Simulation summary

SnSi$_3$Ge$_3$C (space group Cm, monoclinic) | r2SCAN+SOC | atomic volume 19.6 Å^3/atom
Mg$_2$Zr$_2$Hg (space group I4/mmm, tetragonal) | HSE12 | atomic volume 21.8 Å^3/atom
NaAlSe$_2$ (space group R3m, rhombohedral) | r²SCAN | atomic volume 21.1 Å^3/atom; vs experiment: NaAlSe2 (C2/c): volume = 24.88 Å³/atom (diffraction)
Zn$_3$Te$_2$Cl$_2$ (space group I2$_1$3, cubic) | PBEsol+D3 | atomic volume 22.8 Å^3/atom